Crystal, Symmetry, System, Method, Remark, Cell volume per atom [Å3/atom], measured
PbFCl-type SmOCl, -, (110) in-plane biaxial strain of +1.6%, DFT-PBEsol, -, 18, unstrained SmOCl (P4/nmm): volume = 17.76 Å³/atom (diffraction)
CaFCl, "P4/nmm, tetragonal", (001) in-plane biaxial strain of +1.5%, DFT-PBE, -, 18, unstrained CaFCl (P4/nmm): volume = 17.23 Å³/atom (diffraction)
Li2InHg, "Fm-3m, cubic", at p = 2 GPa, PET-OMat-S (machine-learned potential), -, 18, -
In2GaBN4, "Pm, monoclinic", -, LAK, -, 12, -
Nd2ZnTiO6, "P4/mmm, tetragonal", at p = 10 GPa, DFT-PBEsol, -, 11, -
GeSc2Se2Te2, "R3m, rhombohedral", at p = 1 GPa, DFT (LDA), -, 25, -
Ba2ZrTiO6, "P4/mmm, tetragonal", at p = 10 GPa, PET-MAD-S 1.6 (machine-learned potential), -, 13, -
Ti2CSi, Pmmn, at 3 GPa, DFT-PBEsol, -, 13, -
SmSbTe, P4/nmm, -, PET-OMat-S (machine-learned potential), -, 29, -
Y2Ga3N5, "I4/mmm, tetragonal", -, MACE-MPA-0 (machine-learned potential), -, 12, -
In3PAs2, "C222_1, orthorhombic", -, DFT (r2SCAN), -, 28, -
BaPbZr2O6, "Amm2, orthorhombic", (001) in-plane biaxial strain of +1.5%, DFT-PBEsol, -, 15, -
HfTiTa2Si4, "Pmm2, orthorhombic", -, rev-vdW-DF2, doubtful: the cell isn't fully relaxed, 16, -
BaSc4Si3, "P4/mmm, tetragonal", -, DFT-PBE, -, 24, -
SiC, Imm2, -, DFT-PBE, -, 11, "SiC (24-layer polytype, R3m): volume = 10.37 Å³/atom (diffraction)"
In3Al2As5, "Cm, monoclinic", (001) in-plane biaxial strain of +0.75%, DFT-PBEsol, -, 26, -
Mg7MnAs4, "P-42m, tetragonal", at p = 1 GPa, MACE-MPA-0 (machine-learned potential), doubtful: it relaxed to a cell whose proportions differ from the given one's by over 8%, 22, -
TiNbW2S4Se4, "P-6m2, hexagonal", -, DFT (LDA), -, 19, -
InGaPAs, "R3m, rhombohedral", uniaxial strain ε = +1.5% along [0001], DFT-PBEsol, -, 24, -
SnGe, "I-4m2, tetragonal", uniaxial strain ε = -1% along [110], DFT-PBEsol, -, 22, -
Ru5Pt3, Pmm2, -2% uniaxial strain along [100], DFT-PBE, -, 14, -
GaScO3, "R-3c, rhombohedral", -, DFT-PBE, -, 12, -
Ti2TaVC4, C2/m, -, SevenNet-l3i5 (machine-learned potential), -, 10, -
HfZr3Se8, "P-3m1, trigonal", (0001) in-plane biaxial strain of +1.5%, GFN1-xTB (tight binding), doubtful: it relaxed to a cell whose proportions differ from the given one's by over 8%, 25, -
MnNiZn2Te4, Pmm2, -, PET-OMat-S (machine-learned potential), -, 28, -
MgZnO2, "R-3m, rhombohedral", -, rigid-ion Morse (force field), -, 9, -
CuZnW2O8, P2, -, DFT-PBEsol, -, 11, -
Ba2InNiO5, "Fmmm, orthorhombic", -, PBE+U, -, 16, -
B1 InN, -, -, r²SCAN+rVV10, -, 13, InN (P63mc): volume = 15.39 Å³/atom (diffraction)
Sr2LaNiO5, Cmc21, -, PBE+U, -, 17, -
WMoCo2, "Cmmm, orthorhombic", -, DFT-PBEsol, -, 13, -
AlBN2, "P3m1, trigonal", (0001) in-plane biaxial strain of +1.5%, DFT-PBE, -, 9, -